DFT results

KAg2PS4 [I-42m] by HSE → cell volume per atom 23.2 Å3/atom; vs experiment: volume 22.56 Å³/atom (diffraction)
Si3O4BrCl3 [C2] by r²SCAN → mass density 1.94 g cm⁻³, energy above the lowest-energy combination of other phases 21 meV/atom, cohesive energy 5.00 eV atom⁻¹
KWSbO6 [Ima2] by DD-r2SCANH with spin-orbit coupling → energy by which the lowest direct gap exceeds the band gap with the DD-r2SCANH functional 0.09 eV
Mn2O4H [Pm] by r2SCAN+U → calculated minimum direct band gap 1.79 eV
TcNbO4 [P-42_1m] by r²SCAN → largest atom-resolved magnetic moment 0.98 μ_B, volume magnetization μ0M 0.00 T, lowest energy among non-FM spin configurations, referenced to FM -226 meV per magnetic atom
Sr2CdSb2 [Cmc21] by HSE → formation energy from the elements -0.98 eV atom⁻¹
γ-Fe2SiO4 [Fd-3m], element: Fe by PBEsol+U+V → mean linear-response U 6.96 eV, average metal–ligand intersite Hubbard V from linear response 0.72 eV, d-orbital contribution to the valence band maximum from PBEsol+U+V 19 %
Cs2GeI2Br4 [I4/mmm] by r²SCAN → mass density 4.39 g cm⁻³, energy above the lowest-energy combination of other phases 25 meV/atom, cohesive energy 2.62 eV atom⁻¹